First-principles data

At the DFT (r2SCAN) level, YSc4GaN6 in P2/m (+1.5% uniaxial strain along [100]) shows a mean atomic volume of 11.8 Å³/atom. According to DFT (PBEsol), Cs2LiRhF6 in P-3m1 (-2% uniaxial strain along [11-20]) has an a-axis lattice constant of 6.180 Å, a c of 5.151 Å, a ρ of 4.844 g/cm^3, a nearest-neighbor distance averaged over all atoms of 2.196 Å, a smallest first-neighbour distance of rhodium of 1.980 Å and a maximum distance from Rh to its first-shell neighbors of 1.981 Å. According to BEEF-vdW, Ga1 Mg1 in C2/m (under uniaxial strain of +1.6% in the [001] direction, other dimensions fixed) has an average DOS within approximately ±0.2 eV of the Fermi level of 0.401 states/eV per atom and an average Fermi velocity of 10.42 10⁵ m/s. At the LAK level, Ca1 Fe1 O6 Sb2 in R3 shows a total magnetic moment per atom of 0.40 μB per atom. According to DFT (PBEsol), Ga2 Hg2 Y1 in I4/mmm has an average DOS within approximately ±0.2 eV of the Fermi level of 0.226 states/eV per atom. According to DFT (r2SCAN), Sc2W2BC2 in P1 (+0.8% biaxial strain in the (001) plane) has a maximum distance from C to its first-shell neighbors of 2.371 Å and a strain perpendicular to the (001) plane of -0.341 %. According to DFT (r2SCAN), a two-dimensional crystal of B2 N1 Sb1 (in-plane εxx = εyy = +2.25%) has a minimum optical phonon frequency ω_min at the Γ point (imaginary modes negative) of 140.7 1/cm. At the DFT (PBEsol) level, Al1 Ga4 Sb5 in Cm (remark: doubtful: it relaxed to a cell whose proportions differ from the given one's by over 8%) shows an arithmetic mean of the Voigt and Reuss shear moduli of 30.55 GPa, a Young's modulus E in the Hill approximation of 76.67 GPa, a C11 of 98.06 GPa, a C12 of 31.96 GPa and a C13 of 26.19 GPa. At the PET-OMat-S (machine-learned potential) level, La2LiAuIn4 in Amm2 shows a mean atomic volume of 25.4 Å³/atom. At the DFT (LDA) level, Ge1 Mn1 Rh1 Ru1 in F-43m shows a mean atomic volume of 13.0 Å³/atom. At the DFT (PBEsol) level, MnFe7 in Fm-3m (remark: doubtful) shows a mean atomic volume of 10.3 Å³/atom. At the HSE12 level, Cs1 K1 Pd1 Si2 in P-6m2 shows a calculated Eg (direct) of 1.170 eV. At the PBEsol+DMFT level, Cr1 Ga1 Pt6 in P4/mmm shows a largest paramagnetic-state d-shell local moment at long times of 3.267 μ_B and a maximum instantaneous local moment of a d shell of 3.575 μ_B. At the DFT (PBEsol) level, Co2 Ir1 Si4 W2 in P3m1 shows a mean atomic volume of 14.5 Å³/atom. According to PET-MAD-S 1.6 (machine-learned potential), Mo1 N2 Ti1 in Pmm2 has a compression modulus of 250 GPa. At the DFT (r2SCAN) level, Cu4 Sc3 in I4/mmm shows a speed of sound (shear waves, polycrystal) of 2.746 km s⁻¹ and a Debye temperature ΘD from the average sound velocity of 360.5 K. At the r²SCAN+D3(BJ) level, Bi8Te3 in R-3m (-1% uniaxial strain along [0001]) shows an E(ε) − E(0) of 0.295 meV/atom and a longitudinal stress in uniaxial tension (+) or compression (−) of -0.268 GPa. At the DFT (PBEsol) level, B1 Mn2 in I4/mcm (-3% strain applied along the [100] axis) shows an average DOS within approximately ±0.2 eV of the Fermi level of 0.820 states/eV per atom, an E(ε) − E(0) of 11.30 meV/atom and a longitudinal stress in uniaxial tension (+) or compression (−) of -13.93 GPa. According to hybrid DFT (HSE06), Ga1 Li1 Pt1 Ti1 in F-43m has an effective mass of electrons of 3.82 mₑ. At the hybrid DFT (HSE06) level, Ga1 O5 Sr1 Ta1 in C2/c shows a calculated Eg (direct) of 5.289 eV. According to BEEF-vdW, Co1 In6 La1 in P4/mmm has a C33 of 72.62 GPa, a C44 of 26.76 GPa, a Poisson's ratio (Voigt–Reuss–Hill average) of 0.286, an aggregate compressional wave velocity VP of 3.457 km s⁻¹, a speed of sound (shear waves, polycrystal) of 1.892 km s⁻¹ and a Debye temperature ΘD from the average sound velocity of 213.2 K. At the GFN1-xTB (tight binding) level, C1 Ge3 Sn8 in P3m1 (remark: doubtful: it relaxed to a cell whose proportions differ from the given one's by over 8%; without LO-TO splitting) shows a highest optical phonon frequency at Γ of 695 1/cm. According to DFT (LDA), P2 Pd8 Sb1 in C2/m (biaxially strained by -0.75% in the (100) plane) has an average DOS within approximately ±0.4 eV of the Fermi level of 0.388 states/eV per atom. At the SCAN0 level, hexagonal GeSb4Te7 in P-3m1 ([0001], [1-100] shear strain component = +3%) (remark: doubtful) shows a calculated Eg (direct) of 1.098 eV. According to rev-vdW-DF2, Al1 I1 S1 in P21/m has a compression modulus of 15 GPa. At the SCAN level, Mo1 S2 Te2 Zr1 in P-6m2 shows a calculated band gap of 0.00 eV. As measured, unstrained C1 I4 (I-42m) has a = 6.42, c = 9.576 Å (298 K, neutron powder diffraction). As measured, unstrained C1 I4 (cubic) has a density of 4.34 g/cm³ (293 K). According to HSE06+D3, C1 I4 in I-42m (-1.6% strain applied along the [110] axis) has an a-axis lattice constant of 6.397 Å, a c of 9.831 Å, a ρ of 4.291 g/cm^3, a nearest-neighbor distance averaged over all atoms of 2.150 Å, a smallest first-neighbour distance of iodine of 2.150 Å and a maximum distance from I to its first-shell neighbors of 2.151 Å. At the hybrid DFT (HSE06) level, Ca6 Ir1 O1 in P-31m shows a calculated band gap of 0.00 eV. At the GW (G0W0@PBEsol) level, Li1 O6 Pb2 Sc1 in R3 shows a calculated band gap of 1.93 eV. As measured, unstrained As2S3 (P21/c) has a volume of 23.14 Å³/atom (diffraction). At the r²SCAN+D3(BJ) level, orpiment (As2S3) in P21/c (-1.2% uniaxial strain along [001]) shows a mean atomic volume of 23.5 Å³/atom. In the lab, Se2 W1 (P63/mmc) shows a volume of 20.26 Å³/atom (diffraction). At the r²SCAN+rVV10 level, Se2 W1 in R-3m shows a mean atomic volume of 20.5 Å³/atom. At the rMS-RPBEl level, Al1 Ru3 Ti4 in Pmmm shows an average DOS within approximately ±0.2 eV of the Fermi level of 0.450 states/eV per atom.